Simulation summary

Sr2HfTiO6 in Pmm2 | SevenNet-l3i5 (machine-learned potential) | cell volume per atom 13 Å3/atom
tin dioxide in P6_222, at 6 GPa | LDA | cell volume per atom 18 Å3/atom [experimental value: SnO2 (P42/mnm) at ambient pressure: volume = 11.91 Å³/atom (diffraction)]